{"formula": "MgCdZnHgS4", "sg": "Pmm2", "case": "on the lattice of MgCdZnHgSe4", "xc": "PBEsol+D3(BJ)", "computed E_gap [eV]": 0.98}
{"formula": "tetragonal Pt5NiZn4", "sg": "P4/mmm, No. 123", "xc": "LDA", "computed E_gap [eV]": 0.00}
{"formula": "trigonal Ti3ZrIn2C2", "sg": "P-3m1, No. 164", "case": "in the Hf3ZrIn2C2 lattice", "xc": "r²SCAN", "computed E_gap [eV]": 0.00}
{"formula": "triclinic C5H10N2O7P2", "sg": "P-1, No. 2", "xc": "r2SCAN0", "computed E_gap [eV]": 7.22}
{"formula": "rhombohedral ScBiS3", "sg": "R3c, No. 161", "case": "biaxially strained by +2% in the (0001) plane, cell otherwise fixed", "xc": "B3LYP", "computed E_gap [eV]": 2.95}
{"formula": "monoclinic FeSeO", "sg": "P2_1/c, No. 14", "case": "at 5 gigapascals", "xc": "HSE06", "computed E_gap [eV]": 2.97}
{"formula": "monoclinic CsY5S8", "sg": "C2/m, No. 12", "case": "ε_biax = -2.4% in the (001) plane", "xc": "r²SCAN", "computed E_gap [eV]": 2.46}
{"formula": "C6F15P", "sg": "R-3", "case": "at 4.5 GPa", "xc": "optB86b-vdW", "computed E_gap [eV]": 4.72}
{"formula": "3R-MoS2", "sg": "R3m", "xc": "DD-r2SCANH", "computed E_gap [eV]": 1.50}
{"formula": "tetragonal Al4SnSiSe2", "sg": "I-4, No. 82", "xc": "mBJ", "computed E_gap [eV]": 1.46}
{"formula": "tetragonal TaP (tantalum phosphide)", "sg": "I4_1md, No. 109", "xc": "LDA", "computed E_gap [eV]": 0.00, "experimental value": "band gap 0 eV (metallic, no gap)"}
{"formula": "monoclinic C20H28Br2O4", "sg": "P2_1/c, No. 14", "xc": "HSEsol", "computed E_gap [eV]": 4.98}
{"formula": "HfTaNbWC4", "sg": "Cm", "case": "-1% uniaxial strain along [001]", "xc": "HSE06", "computed E_gap [eV]": 0.00}
{"formula": "tetragonal CaAgTe2", "sg": "P4/mmm, No. 123", "xc": "SG4", "computed E_gap [eV]": 0.00}
{"formula": "monoclinic WMo2CrC4", "sg": "Cm, No. 8", "xc": "HSE06", "computed E_gap [eV]": 0.00}
{"formula": "tetragonal LiMgAsO4", "sg": "I-4, No. 82", "xc": "PBEsol", "computed E_gap [eV]": 3.83}